Simulation summary

antifluorite K2Se (No. 225), under 2 GPa / GGA-PBEsol / lowest optical phonon frequency at Γ (imaginary shown as negative) 138.4 cm^-1 / average κ_L at room temperature 4.756 W/(m·K) / Tr(κ_L)/3 at room temperature with zero isotopic mass variance 4.821 W/(m·K)
Ta-W-Cu compound Ta2WCu (No. 123) / r²SCAN / intrinsic resistivity at 300 K 32.6 μΩ cm
Ca3NGe (Pm-3m) / GGA-PBEsol / Poisson's ratio from the Hill-averaged bulk and shear moduli 0.224 / longitudinal wave speed c_L in a polycrystal 5.987 km/s / isotropic aggregate V_S 3.573 km/s / θ_D from the mean sound velocity 422.8 K
ordered K0.5Li0.5Br (No. 123) / PBE0@PBE / calculated electronic band gap 5.91 eV
Sr2PdO3 (Immm) / TPSS / formation energy -2.10 eV atom⁻¹
Ta-W-Mo-Ru compound TaWMoRu (No. 216) / r²SCAN / θ_D from the mean sound velocity 384.9 K
K2SnF6 (Fm-3m) / GGA-PBEsol (remark: without LO-TO splitting) / highest Γ-point phonon frequency 552 cm^-1
In-Au-Cu-Sn compound InAuCuSn (No. 156) / r²SCAN / formation energy -0.14 eV atom⁻¹
SnSi3 (R3m) / GGA-PBEsol / Hill shear modulus 44.64 GPa / E_Hill 111.5 GPa / C11 135.9 GPa / C12 44.74 GPa / C13 36.97 GPa / C33 155.6 GPa
ScAuGe (P63mc), at 10 GPa / WC (remark: doubtful) / average DOS within approximately ±0.2 eV of the Fermi level 0.197 states/eV per atom
ordered WGe0.5Si0.5 (No. 187) / GGA-PBEsol / C13 196.9 GPa / C33 409.0 GPa / C44 206.2 GPa / intraband plasma frequency ω_p (isotropic average) 3.733 eV / in-plane Drude plasma frequency 3.292 eV / c-axis Drude plasma frequency 4.486 eV
Cs2SnBr4Cl2 (I4/mmm) / optB88-vdW / electron band mass 0.37 mₑ
LiGaGe (lithium gallium germanide) (No. 186) / r²SCAN / mean atomic volume 17.1 Å³/atom [experimental value: volume 17.07 Å³/atom (diffraction)]
ordered Mg0.5Zn0.5O (No. 156) / GW (G0W0@PBE) / calculated electronic band gap 3.52 eV [experimental value: Mg0.5Zn0.5O (alloy, P63mc): band gap 4.5 eV (film)]
cubic perovskite ZnRbF3 (No. 221) / GGA-PBEsol / bulk modulus 79 GPa
cubic Rb3Sb / GGA-PBEsol (remark: doubtful) / orientationally averaged electronic relative permittivity ε_r,∞ 7.545 / isotropically averaged refractive index n(λ → ∞) 2.747
GaP (gallium phosphide), biaxially strained by -1.5% in the (001) plane / GGA-PBEsol / Poisson's ratio from the Hill-averaged bulk and shear moduli 0.256 / longitudinal wave speed c_L in a polycrystal 6.191 km/s / isotropic aggregate V_S 3.546 km/s / θ_D from the mean sound velocity 433.7 K [experimental value: unstrained GaP (F-43m): Poisson's ratio 0.31 (single crystal), longitudinal speed of sound 6.33 km/s, transverse speed of sound 3.75 km/s; unstrained GaP (cubic, F-43m): Debye temperature 445 K (300 K)]
Ir, +3% biaxial (001) strain at constant perpendicular cell length / optB86b-vdW / basal-plane resistivity scaling figure of merit (ρ_0λ) 3.763 10⁻¹⁶ Ω m² / ρλ along the c-axis 4.035 10⁻¹⁶ Ω m² / elastic strain energy 61.98 meV per atom / mean in-plane stress σ_∥ (positive = tensile) 21.36 GPa
Zr-Ga-Al compound ZrGa2Al (No. 225) / GGA-PBEsol / average DOS within approximately ±0.2 eV of the Fermi level 0.905 states/eV per atom / mean carrier speed at the Fermi energy 4.606 10⁵ m/s / intraband plasma frequency ω_p (isotropic average) 6.236 eV / directionally averaged resistivity–mean free path product 7.737 10⁻¹⁶ Ω m²
Ru-Pt-Ag-Ga compound RuPtAgGa (No. 216) / r²SCAN / C44 69.00 GPa / intraband plasma frequency ω_p (isotropic average) 5.201 eV / directionally averaged resistivity–mean free path product 7.784 10⁻¹⁶ Ω m² / Poisson's ratio from the Hill-averaged bulk and shear moduli 0.389 / longitudinal wave speed c_L in a polycrystal 4.455 km/s / isotropic aggregate V_S 1.898 km/s
ordered Cd0.25Hg0.75S (No. 8) / GGA-PBEsol / isotropic aggregate V_S 1.525 km/s / θ_D from the mean sound velocity 174.4 K
tetragonal TiPbO3, under 15 GPa / GGA-PBEsol / lowest optical phonon frequency at Γ (imaginary shown as negative) 26.21 cm^-1
berndtite (SnS2) (No. 164) / PBE+D3(BJ) / C33 30.84 GPa / C44 11.56 GPa / Poisson's ratio from the Hill-averaged bulk and shear moduli 0.235 [experimental value: C33 39 GPa (2H (also labelled 1T), trigonal berndtite, single crystal, 295 K, rho*v_L^2 from time-domain Brillouin scattering velocity)]
ScInN2 (P4/mmm) / GGA-PBEsol / electron band mass 0.12 mₑ
Ga2ScN3 (gallium scandium nitride) (No. 119) / optB88-vdW / electron band mass 0.24 mₑ
Al / r²SCAN / mean atomic volume 15.9 Å³/atom [experimental value: volume 16.41 Å³/atom (diffraction)]
In3BP4 (No. 215) / GGA-PBEsol (remark: doubtful) / directionally averaged hole effective mass (harmonic mean) 0.465 mₑ
SiC (No. 156), under 5 GPa / GGA-PBEsol / directionally averaged hole effective mass (harmonic mean) 0.578 mₑ [experimental value: SiC (4H, P63mc) at ambient pressure: hole mass 1 m_e (300 K)]
β-Sn (No. 141), biaxially strained by -1.6% in the (001) plane / GGA-PBEsol / lowest optical phonon frequency at Γ (imaginary shown as negative) 48.04 cm^-1
AgAu2 (I4/mcm) / PW91 / average DOS within approximately ±0.2 eV of the Fermi level 0.298 states/eV per atom
D022 TaAl3 (I4/mmm) / RPBE / average DOS within approximately ±0.4 eV of the Fermi level 0.198 states/eV per atom
In3W (Fm-3m) / r²SCAN / mean atomic volume 21.0 Å³/atom